Computed values

Crystal & Symmetry & expt. & Functional & Shear modulus G [GPa] & Young's modulus [GPa] \\
\hline
trigonal MnCoGa intermetallic & P$\bar{3}$m1, no. 164 & - & DFT (r2SCAN) & 65 & 168 \\
rock-salt NZr & - & shear modulus = 153 GPa (rock salt, average shear modulus), Young's modulus = 392 GPa (polycrystal, sound velocity) & DFT-PBEsol & 161 & 404 \\
NiSb2O6 & P42/mnm & - & DFT (r2SCAN) & 102 & 263 \\
tetragonal copper gallium aluminum sulfide (Cu$_{2}$GaAlS$_{4}$) & I$\bar{4}$, no. 82 & - & DFT (r2SCAN) & 39 & 101 \\
orthorhombic CaZn$_{2}$Al$_{4}$ intermetallic & Cmmm, no. 65 & - & DFT (r2SCAN) & 30 & 80 \\
tetragonal Cu$_{2}$O$_{5}$S$_{2}$Sc$_{2}$Sr$_{3}$ & I4/mmm, no. 139 & - & DFT (r2SCAN) & 50 & 128 \\
hexagonal La$_{10}$O$_{3}$Si$_{8}$ & P6/mmm, no. 191 & - & DFT (r2SCAN) & 51 & 127 \\
orthorhombic SrPtGa intermetallic & Pnma, no. 62 & - & DFT (r2SCAN) & 16 & 45 \\